Simulation summary

Calculations on tetragonal LiMg2InTe4 (I-42m) with HSE06+D3 yield a calculated direct band gap of 2.81 eV, a mass density of 4.47 g/cm³ and a formation energy with respect to competing phases of 37 meV per atom. Calculations on monoclinic Ga2C4As2N2H16Se7 (C2/c) with hybrid DFT (HSE06) yield a calculated direct band gap of 3.01 eV. With hybrid DFT (HSE06), we obtain for low-cristobalite GaPO4 a calculated direct band gap of 6.59 eV and a calculated electronic band gap Eg with SOC included of 6.59 eV. In the lab, GaPO4 (P3121) shows a band gap of 7.1 eV. Calculations on LiNbO3-type ZnTiO3 (R3c) with hybrid DFT (HSE06) yield a calculated direct band gap of 4.65 eV. In the lab, ZnTiO3 (R-3) shows a band gap of 3.06 eV. With HSEsol, we obtain for Hg3CdTe4 (P-43m) a calculated direct band gap of 0.29 eV, a calculated electronic band gap Eg with SOC included of 0.00 eV, a mass density of 7.48 g/cm³ and a formation energy with respect to competing phases of 2 meV per atom. Calculations on cubic Ba6ZrO8 (Fm-3m) with hybrid DFT (HSE06) yield a calculated direct band gap of 4.00 eV, a mass density of 5.58 g/cm³ and a formation energy with respect to competing phases of 44 meV per atom. Calculations on murdochite-type Ni6MnO8 (Fm-3m) with r2SCAN+U yield a calculated direct band gap of 2.73 eV. With HSE06+D3, we obtain for trigonal Bi4SnTe7 (P-3m1) a calculated direct band gap of 0.59 eV, a mass density of 7.98 g/cm³ and a formation energy with respect to competing phases of 0 meV per atom. Calculations on AgAlSnSe4 (I-4) with hybrid DFT (HSE06) yield a calculated direct band gap of 2.10 eV. Calculations on orthorhombic Y3AlO6 (Cmc21) with hybrid DFT (HSE06) yield a calculated direct band gap of 6.24 eV, a calculated electronic band gap Eg with SOC included of 6.10 eV, a mass density of 4.98 g/cm³ and a formation energy with respect to competing phases of 18 meV per atom. With hybrid DFT (HSE06), we obtain for monoclinic In2Te2S (Cc) a calculated direct band gap of 1.97 eV. With hybrid DFT (HSE06), we obtain for Sc4V2O9 (P-3c1) a calculated direct band gap of 2.62 eV.